Calculated properties

According to DFT-r2SCAN, BiGa3 [P4mm] has a V/N of 22.6 Å^3/atom.
At the DFT-r2SCAN level, Pd5Sc6Ge [Immm] shows a V/N of 18.0 Å^3/atom.
According to r²SCAN+rVV10, La5P4F [I4] has a V/N of 26.2 Å^3/atom.
According to DFT-r2SCAN, ZrPu3Li4S8 [R-3m] has a V/N of 20.6 Å^3/atom.
At the r²SCAN+U+rVV10 level, CrKBr2F [P4/mmm] shows a V/N of 23.2 Å^3/atom.
According to r²SCAN+rVV10, C11H13N3O3 [P21] has a V/N of 9.0 Å^3/atom.
According to DFT-r2SCAN, PtNi4V [P21/m] has a V/N of 11.6 Å^3/atom.
According to DFT-r2SCAN, PtRhNiGe [Fmmm] has a V/N of 13.4 Å^3/atom.
At the r²SCAN+rVV10 level, C13H10O3 [P-1] shows a V/N of 9.1 Å^3/atom.
In the lab, Pb7Bi4Se13 (C2/m) shows a volume of 28.80 Å³/atom (300 K, diffraction). According to r²SCAN+rVV10, Pb7Bi4Se13 [C2/m] has a V/N of 29.1 Å^3/atom.
At the r²SCAN+U+rVV10 level, TlCu2MoCl8 [P-1] shows a V/N of 24.8 Å^3/atom.
According to DFT-r2SCAN, Y6Mg5Ag [Cmmm] has a V/N of 27.0 Å^3/atom.
According to r²SCAN+rVV10, IrRbSe2 [P-3m1] has a V/N of 24.0 Å^3/atom.
At the DFT-r2SCAN level, Ti2HfAs2 [P4/mbm] shows a V/N of 16.9 Å^3/atom.
At the r²SCAN+rVV10 level, Tl3AsPo3 [R3m] shows a V/N of 34.9 Å^3/atom.
At the DFT-r2SCAN level, CeRh2O5 [Pnma] shows a V/N of 11.4 Å^3/atom.